DFT results

We ran GFN1-xTB (tight binding) on SiGeC3 (space group Cm) (remark: doubtful: the cell and its end members may not have kept one structure) and found that its ΔE$_{mix}$ vs. C2/m Si$_2$C$_3$ and C2/m Ge$_2$C$_3$ is -22.04 meV per atom.

When TaNbCo$_4$Al$_6$ (space group I4/mmm, No. 139) is calculated with PBEsol, the V/N is 12.9 Å³/atom.

We ran HSE06 on Y$_6$In$_3$PN$_2$ (space group C2/m, No. 12) and found that its calculated band-gap energy is 0.00 eV.

We ran r2SCAN on silver(II) sulphate (space group P$\bar{1}$, No. 2) (+3% biaxial strain in the (010) plane, other dimensions held) (remark: without LO-TO splitting) and found that its ω$_{max}$(Γ) is 1106 1/cm. In experiments on unstrained AgSO4 (beta, monoclinic CuSO4-related, P21/c), the highest zone-centre phonon is 1184 cm⁻¹ (powder, Raman spectroscopy).

When In$_3$Al$_2$As$_5$ (space group R3m, No. 160) (at 1 GPa) is calculated with r2SCAN, the V/N is 25.8 Å³/atom.

We ran HSE06 on Hf$_2$PtSi$_2$ (space group Immm, No. 71) and found that its calculated band-gap energy is 0.00 eV.

We ran AM05 on SrCaS$_2$ (space group R$\bar{3}$m, No. 166) and found that its V/N is 24.8 Å³/atom.

We ran PBEsol+DMFT on Sr2CuZnO4 (space group P4/mmm) (-1% biaxial strain in the (001) plane) and found that its long-time d-shell moment in the paramagnet (maximum over sites) is 0.313 μ_B, its maximum instantaneous local moment of a d shell is 0.823 μ_B and its quasiparticle mass enhancement is 2.731.